DFT results

rhombohedral KScO2 [R-3m] was studied in DFT (r2SCAN), where its atomic volume equals 13.7 Å³/atom.
Within r2SCAN+rVV10, rhombohedral CaHf(BO3)2 [R-3] is found to have an atomic volume of 11.1 Å³/atom.
Within r2SCAN+rVV10, orthorhombic BiP5 [Cmc21] is found to have an atomic volume of 23.2 Å³/atom.
Within r2SCAN+rVV10, CdSbO3 [R3] is found to have an atomic volume of 13.3 Å³/atom.
monoclinic Cu2ZnSiSeS3 [Cm] was studied in DFT (r2SCAN), where its atomic volume equals 18.6 Å³/atom.
monoclinic Ba3OSe2 [C2/c] was studied in r2SCAN+rVV10, where its atomic volume equals 32.4 Å³/atom.
Within DFT (r2SCAN), monoclinic In7OsV8O32 [C2/m] is found to have an atomic volume of 13.4 Å³/atom.
Within hybrid DFT (HSE06), monoclinic BiInS2 [P21/c] is found to have an atomic volume of 27.4 Å³/atom.
orthorhombic GdCuZn2 [Pnma] was studied in r2SCAN+rVV10, where its atomic volume equals 17.4 Å³/atom.
orthorhombic Rh5PbSb3 [Cmcm] was studied in DFT (r2SCAN), where its atomic volume equals 20.0 Å³/atom.
WRu6Ga5 [Cmmm] was studied in DFT (r2SCAN), where its atomic volume equals 13.7 Å³/atom.
delta-MoN [P63mc] was studied in DFT (r2SCAN), where its atomic volume equals 10.1 Å³/atom. As measured, it has a volume of 10.01 Å³/atom (diffraction).
rhombohedral Sc2AsS [R-3m] was studied in DFT-PBEsol, where its atomic volume equals 18.4 Å³/atom.
W15CoRu48 [Fmm2] was studied in DFT (r2SCAN), where its atomic volume equals 14.0 Å³/atom.
Within r2SCAN+rVV10, NaLuTe2 [R-3m] is found to have an atomic volume of 30.0 Å³/atom.
orthorhombic Zn5Te4S [Imm2] was studied in r2SCAN+rVV10, where its atomic volume equals 26.3 Å³/atom.
cubic Cs2HgTe [Fm-3m] was studied in r2SCAN+rVV10, where its atomic volume equals 43.4 Å³/atom.
NaTa3N5 [Cmcm] was studied in DFT (r2SCAN), where its atomic volume equals 11.8 Å³/atom. Experimentally, NaTa3N5 (Cmcm) has a volume of 11.69 Å³/atom (diffraction).
Within DFT (r2SCAN), trigonal Hf20Si12ON3 [P-31m] (non-spin-polarized) is found to have an atomic volume of 16.1 Å³/atom.
monoclinic Ca7MgSc16Se32 [C2/m] (non-spin-polarized) was studied in HSEsol, where its atomic volume equals 24.4 Å³/atom.
Au2HfAl [Fm-3m] was studied in DFT (r2SCAN), where its atomic volume equals 17.7 Å³/atom.
Within DFT (r2SCAN), monoclinic Co6Ga19 [C2/m] is found to have an atomic volume of 14.4 Å³/atom.
cubic SrRu4Sb12 [Im-3] was studied in DFT (r2SCAN), where its atomic volume equals 24.1 Å³/atom.
monoclinic Na3GaSe3 [P21/c] was studied in r2SCAN+rVV10, where its atomic volume equals 24.8 Å³/atom.